Co3PtN (P-4m2) / HSE12 (remark: not the ground state) / net spin moment: 0.04 μ_B/atom
SiO2 (P212121) / DFT-PBEsol / me*: 0.54 m0 [expt.: SiO2 (amorphous): electron mass = 0.5 m_e (film, tunnelling effective mass, thermally grown thin oxide, Fowler-Nordheim tunnelling)]
trigonal GaBN2 (P3m1, #156) / QSGW / calculated electronic band gap: 5.57 eV
triclinic C6H10Cl4N4Sn (P-1, #2) / r²SCAN+D3(BJ) / E_f: -0.29 eV/atom
hexagonal Y-Zn-In compound YZnIn (P-6m2, #187) / PET-MAD-S 1.6 (machine-learned potential) / V/N: 22.6 Å^3/atom
tetragonal Hg4PbS3Se2 (I4mm, #107) / r²SCAN-L (remark: doubtful: it includes the strain energy of another functional's geometry) / E_f: -0.15 eV/atom
rhombohedral Ru-Co-Ni-Al compound Ru2CoNi2Al3 (R3m, #160), +1% strain applied along the [1-100] axis / HSEsol (remark: doubtful: the cells may be in different spin or electronic states, so their differences needn't come from the stated change) / mean density of states in a window of roughly ±0.2 eV centred on EF: 0.242 states/eV per atom / spin polarization around the Fermi energy: -19.89 % / maximum site-projected spin moment: 2.344 Bohr magnetons
Ti2Fe2Rh2SiAl (P-4m2) / AM05 / mean density of states in a window of roughly ±0.2 eV centred on EF: 0.632 states/eV per atom / spin polarization around the Fermi energy: 41.22 % / maximum site-projected spin moment: 0.424 Bohr magnetons
monoclinic ReW2SSe5 (Cm, #8), (001) plane strained biaxially by -3% / r²SCAN+D3(BJ) / cell length a: 5.507 angstrom / lattice parameter b: 9.475 angstrom / cell parameter along the c axis: 6.851 angstrom / ρ: 9.435 g/cc / mean nearest-neighbour (NN) spacing: 2.450 angstrom / shortest bond length from Re to its first coordination sphere: 2.359 angstrom
tetragonal U-In compound UIn (P4/mmm, #123) / optB88-vdW (remark: doubtful: it includes the strain energy of another functional's geometry) / E_f: 0.16 eV/atom
tetragonal Mo-Co-Ti compound MoCo2Ti (I4/mmm, #139), at 5 GPa / MS0 / calculated electronic band gap: 0.00 eV
tetragonal AgRaSH (P4/nmm, #129) / DFT-HSE06 / E_f: -0.81 eV/atom
orthorhombic Mn4Sr2Si3Ge (Amm2, #38), at 8 GPa / DFT-PBEsol / mean density of states in a window of roughly ±0.2 eV centred on EF: 0.629 states/eV per atom / spin polarization around the Fermi energy: -27.96 % / maximum site-projected spin moment: 1.873 Bohr magnetons
tetragonal Sc-Mn-Ga compound ScMn2Ga4 (I4/mmm, #139) / PBEsol+DMFT / largest screened d-shell local moment in the paramagnetic phase: 2.437 Bohr magnetons / max. instantaneous d moment: 2.955 Bohr magnetons
matlockite-type BaFBr / DFT-PBEsol / ρ: 5.355 g/cc / mean nearest-neighbour (NN) spacing: 2.882 angstrom / cell length a: 4.455 angstrom / cell parameter along the c axis: 7.382 angstrom / mean bond length between the Br site and its 9 nearest neighbours: 3.390 angstrom [expt.: density = 4.96 g/cm³ (291 K), a = 4.508, c = 7.441 Å (PbFCl type, single crystal, X-ray diffraction)]
triclinic C22H12O4 (P-1, #2) / r²SCAN+rVV10 / V/N: 9.6 Å^3/atom
hexagonal titanium indium lead nitride (Ti4InPbN2) (P-6m2, #187), (0001) plane strained biaxially by -1.2% / DFT (LDA) / calculated electronic band gap: 0.00 eV
triclinic C7H5NO5 (P-1, #2) / HSE06+D3 (remark: doubtful: two programs disagree under rVV10) / cell length a: 5.087 angstrom [expt.: a = 5.123, b = 8.776, c = 9.268 Å (120 K, X-ray diffraction, on the paper's own axes)]
rhombohedral Cd3HgSe2Te2 (R3m, #160) / AK13 / calculated minimum direct energy gap: 0.947 eV
wolframite indium orthoniobate, -0.8% strain applied along the [100] axis / DFT-r2SCAN / cell length a: 4.823 angstrom / lattice parameter b: 5.825 angstrom / cell parameter along the c axis: 5.172 angstrom / ρ: 6.211 g/cc / mean nearest-neighbour (NN) spacing: 1.955 angstrom / shortest bond length from In to its first coordination sphere: 2.118 angstrom [expt.: InNbO4 (P2/c): a = 4.843, b = 5.771, c = 5.149 Å (powder X-ray diffraction at ambient conditions, on the paper's own axes)]
orthorhombic lutetium indium sulfide (LuInS3) (Cmc2_1, #36) / DFT-r2SCAN / harmonic mean of the directional hole effective masses: 0.595 m0
orthorhombic Au-Ni-Ga compound Au4NiGa (Cmmm, #65) / MACE-MPA-0 (machine-learned potential) / E_f: -0.07 eV/atom
monoclinic Ni-Au-Sn compound Ni3AuSn3 (Cm, #8) / MACE-MPA-0 (machine-learned potential) / G_Hill: 33.59 GPa / modulus of elasticity (Hill average): 90.41 GPa / VRH Poisson's ratio: 0.346 / longitudinal sound speed in the polycrystalline material: 3.809 km s⁻¹ / transverse sound velocity vt of the polycrystalline aggregate: 1.849 km s⁻¹ / elastic Debye temperature θD: 237.8 K
rhombohedral Ga4InP4Sb (R3m, #160), lattice fixed to that of InAl4P4Sb / TASK / calculated minimum direct energy gap: 0.566 eV